Pb2LaTaO6 [C2/m]
functional: DFT (LDA)
remark: doubtful: it includes the strain energy of another functional's geometry
formation energy: -2.6 eV per atom

orthorhombic Si₂GeO₆ [C222], (001)-plane biaxial strain: +0.8%
functional: HSE06@PBE
theoretical smallest direct gap: 6.621 eV

hexagonal Zr₅Hf₃N₈ [P6̄m2], 38% unlike-species pairs, P6̄m2 ordering
functional: optB88-vdW
remark: doubtful: it includes the strain energy of another functional's geometry
formation energy: -2.0 eV per atom

Li2In2SeS3 [C2]
functional: DFT-PBEsol
formation energy: -0.9 eV per atom

monoclinic Ti₈Si₅Ge₃ [C2/m]
functional: optB88-vdW
volume: 16 Å³ per atom

cubic NiNbSi [F4̄3m]
functional: MACE-MPA-0 (machine-learned potential)
volume: 15 Å³ per atom

orthorhombic Nb₃TaP₄ [Pmmm]
functional: DFT-PBEsol
volume: 16 Å³ per atom

hexagonal CuZnSi [P6̄2m]
functional: SevenNet-0 (machine-learned potential)
elastic constant C44: 3.45 GPa
Poisson's ratio (Hill average): 0.467

trigonal IrTe₂ [P3̄m1], (0001)-plane biaxial strain: +3%
functional: optB88-vdW
remark: without LO-TO splitting
highest zone-center phonon: 153 cm⁻¹

monoclinic PdPtSi₂ [P2₁/m]
functional: DFT-PBEsol
density of states within about 0.2 eV of the Fermi level: 0.236 states/eV per atom

w-BAs
functional: DFT-PBEsol
static dielectric constant: 10

tetragonal TiZr₂HfS₈ [I4̄2m]
functional: DFT-PBE
formation energy: -1.3 eV per atom

tetragonal MnCdSe₂ [I4̄2d]
functional: DFT-PBE
volume: 27 Å³ per atom

cubic PbRbBr₃, with the lattice vectors of CsPbBr₃
functional: DFT-PBEsol
electron effective mass: 0.19 electron masses

trigonal Ag₃CsO₂ [P3̄m1]
functional: HSE06@PBE
theoretical smallest direct gap: 2.640 eV

WC-type NbN, (101̄0)-plane biaxial strain: -3.6%
functional: PET-OMat-S (machine-learned potential)
volume: 11 Å³ per atom
experimental value: unstrained NbN (P-6m2): volume 10.44 Å³/atom (diffraction)

Pt2GaBi [Pmmn], -1% biaxial strain in the (001) plane
functional: SCAN
theoretical band gap: 0.0 eV

orthorhombic FeLi₃N₂ [Ibam], 4 GPa
functional: DFT-PBEsol
lattice constant a: 4.691 Å
lattice constant b: 9.276 Å
lattice constant c: 4.575 Å
density: 3.493 g/cm³
mean distance to the nearest neighbour: 1.958 Å
shortest distance from N to its first shell of neighbours: 1.877 Å
experimental value: FeLi3N2 (Ibam): a = 4.872, b = 9.677, c = 4.792 Å (powder, X-ray diffraction, on the paper's own axes)

cubic NbAlPbLaO₆ [F4̄3m], (111)-plane biaxial strain: +2%
functional: PET-OMat-S (machine-learned potential)
volume: 13 Å³ per atom

SnSeTe [P-3m1], on the lattice of WSeTe
functional: DFT-PBE
density of states within about 0.2 eV of the Fermi level: 0.562 states/eV per atom

triclinic H₂ZnSO₅ [P1̄], (100)-plane biaxial strain: -3.6%
functional: DFT (r2SCAN)
electron effective mass: 0.48 electron masses

orthorhombic Al₂GaP₂As [Imm2]
functional: DFT-PBEsol
remark: without LO-TO splitting
highest zone-center phonon: 433 cm⁻¹

NbNi2In [P4/mmm]
functional: PW91
density of states within about 0.2 eV of the Fermi level: 0.729 states/eV per atom
mean Fermi velocity: 3.108 10⁵ m/s

monoclinic Mo₅W₃ [C2/m]
functional: DFT-PBEsol
density of states within about 0.2 eV of the Fermi level: 0.520 states/eV per atom